When Na2GeTeO6 (R3, no. 146) is calculated with DFT (r2SCAN), the average volume per atom is 12.0 Å^3/atom. In the lab, Na2GeTeO6 (P-31c) shows a volume of 11.96 Å³/atom (diffraction).

We ran DFT (r2SCAN) on Ni2ZnAl2 (P-3m1, no. 164) and found that its average volume per atom is 13.5 Å^3/atom.

We ran DFT (r2SCAN) on CsNaO (Cmcm, no. 63) and found that its average volume per atom is 25.5 Å^3/atom.

When MgMn2As2 (P42/nmc, no. 137) is calculated with DFT (r2SCAN), the average volume per atom is 21.7 Å^3/atom.

When AcPaO4 (I41/amd) (no spin) is calculated with DFT (r2SCAN), the average volume per atom is 14.8 Å^3/atom.

When RuClF4 (C2/m, no. 12) is calculated with r²SCAN+rVV10, the average volume per atom is 15.5 Å^3/atom.

We ran DFT (r2SCAN) on La3Ru2Rh4Ga9 (Cmmm, no. 65) and found that its average volume per atom is 17.9 Å^3/atom.

When Li4PrZnSb3 (R3m, no. 160) is calculated with r²SCAN+rVV10, the average volume per atom is 22.0 Å^3/atom.

We ran DFT-PBEsol on NbFe4Al5 (C2/m, no. 12) and found that its average volume per atom is 12.5 Å^3/atom.

We ran r²SCAN+rVV10 on CoMnSe2 (R3m, no. 160) and found that its average volume per atom is 22.6 Å^3/atom.

When ordered In0.5Ga0.5Te (P-6m2, no. 187) is calculated with DFT (r2SCAN), the average volume per atom is 34.6 Å^3/atom.

We ran DFT-PBE on cubic BaSnO3 (Pm-3m) and found that its average volume per atom is 14.6 Å^3/atom. When BaSnO3 (Pm-3m) is measured, the volume is 13.87 Å³/atom (diffraction).

We ran r²SCAN+U on CdFe2OCl6 (R-3, no. 148) and found that its average volume per atom is 28.6 Å^3/atom.

When Cs2RbCoF6 (Fm-3m, no. 225) (spin polarization neglected) is calculated with r²SCAN+U, the average volume per atom is 18.5 Å^3/atom.

We ran r²SCAN+rVV10 on LiAuI3Br (Pc, no. 7) (spin polarization neglected) and found that its average volume per atom is 31.6 Å^3/atom.

When Cs2MgBr4 (I4/mmm, no. 139) is calculated with r²SCAN+rVV10, the average volume per atom is 35.9 Å^3/atom.

When BOBr (I4/m) is calculated with DFT (r2SCAN), the average volume per atom is 21.7 Å^3/atom.

When beta-KBiP2Se6 is calculated with r²SCAN+rVV10, the average volume per atom is 27.0 Å^3/atom. Measurements on it find a volume of 27.13 Å³/atom (diffraction).

We ran DFT (r2SCAN) on wurtzite InP and found that its average volume per atom is 25.8 Å^3/atom. When InP (F-43m) is measured, the volume is 25.27 Å³/atom (diffraction).

We ran DFT (r2SCAN) on Ni2Al (Pnma) and found that its average volume per atom is 11.2 Å^3/atom.

When K2Nb3Cl9 (C2/m, no. 12) is calculated with HSEsol, the average volume per atom is 25.7 Å^3/atom.

When Fe2As (Pnma) is calculated with DFT (r2SCAN), the average volume per atom is 13.7 Å^3/atom. Experimentally, Fe2As (P4/nmm) has a volume of 13.10 Å³/atom (diffraction).

We ran DFT (r2SCAN) on KCuCoO3 (C2/c, no. 15) and found that its average volume per atom is 13.8 Å^3/atom.

We ran DFT (r2SCAN) on LiPdB (F-43m) and found that its average volume per atom is 11.3 Å^3/atom.